Computed values

Co3Mo3Ta2 (Amm2)
functional: EAM (force field)
V/N: 14.6 A^3/atom

WMoSe4, sheet, on the lattice of WMoS4
functional: HSE06 hybrid DFT
EA: 3.54 eV

C2Hg2La3Sc3 (P-4m2)
functional: PET-MAD-S 1.6 (machine-learned potential)
V/N: 23.1 A^3/atom

ordered LiTa0.5Nb0.5O3 (P4/mmm)
functional: r2SCAN meta-GGA
V/N: 12.2 A^3/atom

AlSe (C2/m)
functional: r²SCAN+D3(BJ)
computed Eg: 1.55 eV

Ti2NbCo4Al5 (Pm)
functional: r2SCAN meta-GGA
electronic DOS in a window of about ±0.4 eV centered on the Fermi energy: 0.720 states/eV per atom

WC-type molybdenum monocarbide
functional: r2SCAN meta-GGA
electronic DOS in a window of about ±0.2 eV centered on the Fermi energy: 0.194 states/eV per atom
Fermi-surface average of vF: 5.839 10⁵ m/s

Ge2LaRu2 (I4/mmm), in the unit cell of LaMn2Ge2
functional: DFT-LDA
electronic DOS in a window of about ±0.2 eV centered on the Fermi energy: 0.671 states/eV per atom

ordered Hf0.5Ti0.5I4 (P2), -1% [100] uniaxial strain
functional: PBE+D3(BJ)
V/N: 37.8 A^3/atom

TiPBr (P3m1), -0.5% biaxial strain in the (0001) plane
functional: DFT (PBE)
computed direct gap Eg,dir: 1.190 eV

gallium chloride, two-dimensional (2D) nanosheet
functional: PW91
computed direct gap Eg,dir: 4.030 eV

ordered Al0.5Ga1.5O3 (Cm)
functional: PW91
computed direct gap Eg,dir: 2.415 eV
observed: Al0.5Ga1.5O3 (alloy, monoclinic beta, C2/m): band gap = 5.15 eV (film, XPS energy loss onset)